DFT results

We ran r2SCAN+D3(BJ)-ATM on Cu2SrSiS4 (space group I-42m) (biaxially strained by +2.4% in the (001) plane) and found that its computed lowest direct bandgap is 1.436 eV. In the lab, unstrained Cu2SrSiS4 (P31) shows a smallest direct gap of 3.4 eV (powder, diffuse reflectance).

We ran GW (G₀W₀@HSE06) on ZnO (space group P3m1) (-2.4% biaxial strain in the (0001) plane) and found that its computed lowest direct bandgap is 2.978 eV. Experiment gives unstrained ZnO (P63mc) a band gap of 3.37 eV (powder, 10 K, photoluminescence).

We ran HSE06 on ordered Mg0.5Cd0.25Zn0.25Se (space group P-4m2) (biaxially strained by -1% in the (110) plane) and found that its computed lowest direct bandgap is 2.669 eV.

When ordered Cs0.5Rb0.5LiS (space group P4mm) is calculated with HSE06, the computed lowest direct bandgap is 3.798 eV.